YScInN3 (C2/m), (100) surface, 14.7 Å film / DFT (r2SCAN) / electron affinity: 2.3 eV
β-gallium oxide (#12), (100) surface, t_film = 11.9 Å / DFT (PBE) / electron affinity: 4.7 eV [experiment: electron affinity = 4 eV (single crystal, (100) face, photoemission spectroscopy)]
cubic cadmium sulfide (#216), (110) surface, t_film = 16.8 Å / HSE06@PBE / electron affinity: 4.4 eV [experiment: CdS (P63mc): electron affinity = 4.66 eV (photoemission ionisation energy minus band gap)]
ordered InTe₀.₅S₀.₅ (#31), (100) surface, t_film = 4.2 Å / RPBE / electron affinity: 4.2 eV
BiSb (bismuth antimonide), (112̄0) surface slab, ~9 Å thick / DFT (PBE) / electron affinity: 4.2 eV
rock salt silver bromide, (001) surface, t_film = 8.8 Å / DFT (r2SCAN) / electron affinity: 4.2 eV [experiment: AgBr (Fm-3m): electron affinity = 3.5 eV (p-type)]
ordered Ge₀.₅Si₀.₅O₂ (#4), (001) surface, t_film = 14.1 Å / HSE06@PBE / electron affinity: 4.7 eV
Sn₃STe₂ (#164), (101̄0) surface, t_film = 7.5 Å / DFT-LDA / electron affinity: 4.7 eV
TiSnS4 (P2/m), sheet, 1 layer / PBE+D3(BJ) / electron affinity: 6.3 eV
Ge₅Si (#44), (010) surface, 6.1-Å-thick slab passivated with hydrogen / DFT (PBE) / electron affinity: 3.5 eV
cesium tin(IV) iodide double perovskite, (111) surface, t_film = 20.9 Å / HSE06@PBE / electron affinity: 5.2 eV
hexagonal-diamond Ge (P63/mmc), (0001) surface, 13.4 Å film, hydrogen-capped / hybrid DFT (HSE06) / electron affinity: 4.0 eV
tetragonal gamma-lithium aluminate, (001) surface, t_film = 6.3 Å / PBEsol+D3 / electron affinity: 2.5 eV
wurtzite boron phosphide, (101̄0) surface, t_film = 5.5 Å / DFT-LDA / electron affinity: 4.8 eV
ordered AlP₀.₅As₀.₅ (#160), (112̄0) surface, t_film = 9.9 Å / HSE06@PBE / electron affinity: 4.3 eV
ordered W₀.₅Mo₀.₅S₂ (#51), ultrathin sheet, 1-layer / PBE0@PBE / electron affinity: 3.3 eV